First-principles data

With SevenNet-0 (machine-learned potential), we obtain for CaBeF4 (I41/a) a heat of formation of -3.58 eV atom⁻¹.
With DFT (r2SCAN), we obtain for BaSr2CaTe4 (P2/m) an atomic volume of 38.1 Å³/atom.
Calculations on PtAu (P4/nmm) (m/n superlattice, m = 4, n = 4) with HSEsol yield a N(E) within ~0.4 eV of E_F of 0.607 states/eV per atom.
With DFT (LDA), we obtain for Sc2YAl2N5 (R3m) (under biaxial strain of +3% in the (0001) plane) a strain-induced change in total energy of 27.49 meV per atom and an average in-plane stress (σ_xx + σ_yy)/2 (tensile > 0) of 13.80 GPa.
With hybrid DFT (HSE06), we obtain for Cs2SrSn2Se2S2 (C2/m) an average Se nearest-neighbor distance of 2.757 Å and an average S nearest-neighbor distance of 2.515 Å.
Calculations on NiAs-type scandium monotelluride (under biaxial strain of -1% in the (11-20) plane) with DFT (PBEsol) yield a lowest optical phonon frequency at Γ (imaginary shown as negative) of 122.4 cm-1.
Calculations on Eu2Pd4AsP3 (Amm2) with DFT (PBEsol) yield a magnetization M of 1.33 μB per atom.
Calculations on MnAuNi (I4mm) with hybrid DFT (HSE06) (remark: not the ground state) yield a heat of formation of -0.23 eV atom⁻¹.
Calculations on ZrRuSe (F-43m) (lattice fixed to that of ZrRuTe) with DFT (PBEsol) yield a N(E) within ~0.2 eV of E_F of 0.264 states/eV per atom and an avg. Fermi velocity v_F of 2.525 10⁵ m/s.
Calculations on TaCuAl2 (P4/mmm) with DFT (r2SCAN) yield a bulk modulus B_0 of 156 GPa.
Calculations on Cu2Al5 (C2/m) with DFT (PBEsol) yield an atomic volume of 14.6 Å³/atom.
Calculations on Bi12SnO20 (I23) (ε_[111] = -1.2%, uniaxial) with hybrid DFT (HSE06) yield a theoretical E_g (direct) of 4.041 eV, a strain-induced change in total energy of 0.478 meV per atom and a uniaxial stress (tension positive) of -0.774 GPa.
With DFT (PBEsol), we obtain for zinc-blende boron arsenide (+3.38% shear, axes [110] and [001]) a strain-induced change in total energy of 7.251 meV per atom and a shear stress τ of 5.070 GPa.
With hybrid DFT (HSE06), we obtain for AgTaCl6 (R-3) (under 1.5 GPa pressure) a lowest optical phonon frequency at Γ (imaginary shown as negative) of 42.79 cm-1.
With OFR2, we obtain for Ga2PN (P4/mmm) (under biaxial strain of +2.4% in the (001) plane) an atomic volume of 13.7 Å³/atom.
With DFT (LDA), we obtain for YC6 (R-3m) a heat of formation of -0.09 eV atom⁻¹.
Calculations on ZnSnS3 (R-3) with DFT (PBEsol) yield a lowest optical phonon frequency at Γ (imaginary shown as negative) of 65.19 cm-1.
With DFT (r2SCAN), we obtain for Sc3Pd2Ni (P4/mmm) (ε_[110] = -1%, uniaxial) a N(E) within ~0.2 eV of E_F of 0.579 states/eV per atom, a strain-induced change in total energy of 0.472 meV per atom and a uniaxial stress (tension positive) of -1.148 GPa.
Calculations on Ti4Cd3 (P6/mmm) (on the lattice of Ti4In3) with DFT (r2SCAN) yield a ⟨d_NN⟩ of 2.692 Å and an average distance from the Cd site to its 12 nearest neighbors of 2.941 Å.
With hybrid DFT (HSE06), we obtain for triiron aluminide (Fm-3m) (+2% biaxial (001) strain at constant perpendicular cell length) a N(E) within ~0.2 eV of E_F of 0.403 states/eV per atom, a spin polarisation near the Fermi level of -42.03 %, a maximum site-projected spin moment of 3.106 μB, a strain-induced change in total energy of 3.211 meV per atom and an average in-plane stress (σ_xx + σ_yy)/2 (tensile > 0) of 4.430 GPa. Experimentally, unstrained Fe3Al (Fm-3m) has an ordered moment of 2.18 μB (for Fe).
Calculations on TaNi (P4/nmm) (+1.5% biaxial strain in the (001) plane) with HISS (remark: without LO-TO splitting) yield a highest Γ-point phonon frequency of 236 cm-1.
With DFT (PBEsol), we obtain for Sc2NbSi2 (P4/mbm) a N(E) within ~0.2 eV of E_F of 0.757 states/eV per atom, a Voigt–Reuss–Hill shear modulus of 88.21 GPa, an E_Hill of 213.7 GPa, a C11 of 275.7 GPa, a C12 of 64.19 GPa and a C13 of 76.74 GPa.
Calculations on La2OCl (R-3m) with hybrid DFT (HSE06) yield an atomic volume of 20.9 Å³/atom.
Calculations on SrLa2S2F4 (I4/mmm) (+1% biaxial (001) strain at constant perpendicular cell length) with r2SCAN+rVV10 yield a strain-induced change in total energy of 2.413 meV per atom and an average in-plane stress (σ_xx + σ_yy)/2 (tensile > 0) of 2.110 GPa.
With MS2, we obtain for Zr3NiCu2Al3 (P-62m) an atomic volume of 16.1 Å³/atom.
With DFT (r2SCAN), we obtain for half-Heusler MgPdSb (F-43m) a heat of formation of -0.67 eV atom⁻¹.
With DFT (PBEsol), we obtain for In2AlN3 (P-3m1) (under 3 GPa pressure) (remark: without LO-TO splitting) a highest Γ-point phonon frequency of 617 cm-1.
Calculations on magnesium indium selenide (I-42m) with hybrid DFT (HSE06) (remark: without LO-TO splitting) yield a highest Γ-point phonon frequency of 280 cm-1.
With PET-OMat-S (machine-learned potential), we obtain for SnGe4 (R3m) an atomic volume of 26.4 Å³/atom.
With DFT (PBEsol), we obtain for Zr3Ag (Pm-3n) (lattice fixed to that of Zr3Zn) an intrinsic resistivity at 300 K of 53.9 μΩ·cm.
With SCAN, we obtain for KRbMg2Bi2 (P4mm) an atomic volume of 34.8 Å³/atom.
Calculations on MgZn5O6 (P-3m1) (under 12 GPa pressure) with PET-OMat-S (machine-learned potential) yield an atomic volume of 9.5 Å³/atom.